Calculated properties

compound  symmetry  case  method  cell volume per atom [Å³ per atom]  experimental value
beta-tritin tetranitride  P63/m  -  DFT-LDA  16  -
NdB6  Pm-3m  -  GGA-PBE  10  volume 10.05 Å³/atom (diffraction)
spinel ZnGa2O4  Fd-3m  -  GFN1-xTB (tight binding)  12  -
Ba2PbSn3O9  P4/mmm  +2% uniaxial strain along [100]  r²SCAN  14  -
In3GaTe2Se2  F222  -2% uniaxial strain along [001]  GGA-PBEsol  27  -
delafossite copper indium oxide  -  -0.8% biaxial strain in the (11-20) plane  PBEsol+D3  14  unstrained CuInO2 (R-3m): volume 13.60 Å³/atom (diffraction)
ZrGeSi2O8  P3  at 8 GPa  r²SCAN  16  -
Ti5RuAl10  P4mm  -  GGA-PBEsol  15  -
In2ZnSnO4  P-3m1  -  DFT-LDA  15  -
Cs2LiBiBr6  P4/mmm  -  PET-OMat-S (machine-learned potential)  39  -
Pb2ZrGeN4  Cm  -3% biaxial strain in the (100) plane  PET-MAD-S 1.6 (machine-learned potential)  16  -
zinc-blende SiGe  -  +0.5% biaxial strain in the (001) plane  Tersoff (force field)  21  -
WMoS6  P4/mmm  -  optB88-vdW  26  -
dicopper selenide  Pn-3m  -  revPBE  24  Cu2Se (F-43m): volume 16.60 Å³/atom (diffraction)
In3GaSe3S  P3m1  at 2 GPa  r²SCAN+rVV10  26  -
orthorhombic stannous selenide  Pnma  -  DFT-LDA  26  SnSe (Fm-3m): volume 27.27 Å³/atom (diffraction)